CuO3W (Pm-3m)
functional: PBE
remark: without LO-TO splitting
highest Γ-point phonon frequency: 623 cm^-1

AlAs6B5 (P-6m2)
functional: PBE+D3(BJ)
remark: without LO-TO splitting
highest Γ-point phonon frequency: 740 cm^-1

cubic I3PbRb (Pm-3m)
functional: PBE
remark: without LO-TO splitting
highest Γ-point phonon frequency: 71 cm^-1

InAl3N4 (P3m1)
functional: PBEsol
remark: without LO-TO splitting
highest Γ-point phonon frequency: 807 cm^-1

MoN4Zr3 (Cmmm)
functional: PET-OMat-S (machine-learned potential)
remark: without LO-TO splitting
highest Γ-point phonon frequency: 530 cm^-1

hcp Y (P63/mmc), +1.2% biaxial strain in the (0001) plane
functional: PET-OMat-S (machine-learned potential)
remark: without LO-TO splitting
highest Γ-point phonon frequency: 149 cm^-1

Ta6VSiC4 (P-6m2)
functional: PET-OMat-S (machine-learned potential)
remark: without LO-TO splitting
highest Γ-point phonon frequency: 643 cm^-1

CaPbS6Zr2 (Pmm2)
functional: PET-MAD-S 1.6 (machine-learned potential)
remark: without LO-TO splitting
highest Γ-point phonon frequency: 412 cm^-1

ilmenite CdO3Ti (R-3), (0001) in-plane biaxial strain of -2%
functional: PBEsol
remark: without LO-TO splitting
highest Γ-point phonon frequency: 698 cm^-1
expt.: unstrained CdO3Ti (R-3): highest zone-centre phonon = 694 cm⁻¹ (powder, Raman spectroscopy)

Hf3Si4Zr (Pmm2)
functional: PET-OMat-S (machine-learned potential)
remark: doubtful: it relaxed to a cell whose proportions differ from the given one's by over 8%; without LO-TO splitting
highest Γ-point phonon frequency: 346 cm^-1

Cl6Rb2Ta (Fm-3m)
functional: PBEsol
remark: without LO-TO splitting
highest Γ-point phonon frequency: 343 cm^-1

HfO4Si (F-43m), (001) in-plane biaxial strain of -1%
functional: PBE
remark: without LO-TO splitting
highest Γ-point phonon frequency: 1063 cm^-1
expt.: unstrained HfO4Si (I41/amd): highest zone-centre phonon = 1022 cm⁻¹ (powder, Raman spectroscopy)

zinc-blende CdS (F-43m)
functional: MS2
remark: without LO-TO splitting
highest Γ-point phonon frequency: 230 cm^-1
expt.: CdS (F-43m): highest zone-centre phonon = 246 cm⁻¹ (film, 4.1 nm, 100 K, in situ resonant Raman)

rocksalt NV (Fm-3m)
functional: r2SCAN
remark: without LO-TO splitting
highest Γ-point phonon frequency: 381 cm^-1

Al3GaO6 (R3)
functional: PBEsol
remark: without LO-TO splitting
highest Γ-point phonon frequency: 718 cm^-1

B2 CoAl (Pm-3m), +0.75% uniaxial strain along [001]
functional: PET-MAD-S 1.6 (machine-learned potential)
remark: without LO-TO splitting
highest Γ-point phonon frequency: 352 cm^-1

CdS2Zn (P3m1)
functional: PET-OMAD-S+D3(BJ) (machine-learned potential)
remark: without LO-TO splitting
highest Γ-point phonon frequency: 337 cm^-1

Pt4GeSi3 (R3m)
functional: SevenNet-l3i5 (machine-learned potential)
remark: without LO-TO splitting
highest Γ-point phonon frequency: 329 cm^-1

C3Sn2Zn2 (R3m)
functional: SevenNet-l3i5 (machine-learned potential)
remark: without LO-TO splitting
highest Γ-point phonon frequency: 685 cm^-1

Cd4MgTe5 (Imm2)
functional: MACE-MPA-0 (machine-learned potential)
remark: without LO-TO splitting
highest Γ-point phonon frequency: 225 cm^-1

CdS2Sn (Pm), same cell size and shape as SnZnS2
functional: rVV10
remark: without LO-TO splitting
highest Γ-point phonon frequency: 275 cm^-1

Co2TaTi (P4/mmm)
functional: MACE-MPA-0 (machine-learned potential)
remark: not the ground state; without LO-TO splitting
highest Γ-point phonon frequency: 208 cm^-1

Co2FeGa (Cmmm)
functional: SevenNet-0 (machine-learned potential)
remark: without LO-TO splitting
highest Γ-point phonon frequency: 248 cm^-1

CuI (P4/nmm)
functional: r²SCAN+rVV10
remark: without LO-TO splitting
highest Γ-point phonon frequency: 148 cm^-1
expt.: CuI (F-43m): highest zone-centre phonon = 126 cm⁻¹ (300 K, inelastic neutron scattering)

α-SnO (P4/nmm), +2.4% biaxial strain in the (001) plane
functional: PBE+D3
remark: without LO-TO splitting
highest Γ-point phonon frequency: 411 cm^-1

MoNbSi4Ti2 (Pmm2)
functional: PET-MAD-S 1.6 (machine-learned potential)
remark: doubtful: it relaxed to a cell whose proportions differ from the given one's by over 8%; without LO-TO splitting
highest Γ-point phonon frequency: 422 cm^-1

N2NbTi (P-6m2)
functional: PBE
remark: without LO-TO splitting
highest Γ-point phonon frequency: 662 cm^-1

CCu4O6Si (C2)
functional: MACE-MPA-0 (machine-learned potential)
remark: without LO-TO splitting
highest Γ-point phonon frequency: 1462 cm^-1

IrPd3 (Pm-3m)
functional: PBE
remark: without LO-TO splitting
highest Γ-point phonon frequency: 217 cm^-1

Bi2CaPb (P4/mmm)
functional: PBEsol
remark: without LO-TO splitting
highest Γ-point phonon frequency: 147 cm^-1

rocksalt NZr (Fm-3m)
functional: PBE
remark: without LO-TO splitting
highest Γ-point phonon frequency: 478 cm^-1

N5Nb2Ti3 (Immm)
functional: PET-OMat-S (machine-learned potential)
remark: without LO-TO splitting
highest Γ-point phonon frequency: 561 cm^-1